Computed values

cubic HfNF (space group F-43m, #216); PBE+U; Hill-averaged Poisson ratio 0.327; longitudinal acoustic velocity (polycrystalline average) 6.024 km/s; transverse acoustic velocity v_T in polycrystalline form 3.054 km/s; elastic-constant Debye temperature T_D 449.8 K
MoFe2B4 (space group Immm), +1.5% uniaxial strain along [001]; GGA-PBEsol; lattice parameter along the a axis 2.958 Å; cell length b 3.043 Å; cell parameter along the c axis 12.69 Å; ρ 7.292 g/cm^3; mean NN distance 1.943 Å; min. Mo–1NN distance 2.320 Å; vs experiment: MoFe2B4 (Immm): a = 2.987, b = 3.097, c = 12.75 Å (single crystal, 293 K, single-crystal X-ray diffraction, on the paper's own axes)
Ge3Si2 (space group R3m); LDA; effective mass of electrons 0.05 m_0
tetragonal PbTiO2S (space group P4/mmm, #123); MACE-MPA-0+D3(BJ) (machine-learned potential); formation energy -1.90 eV/atom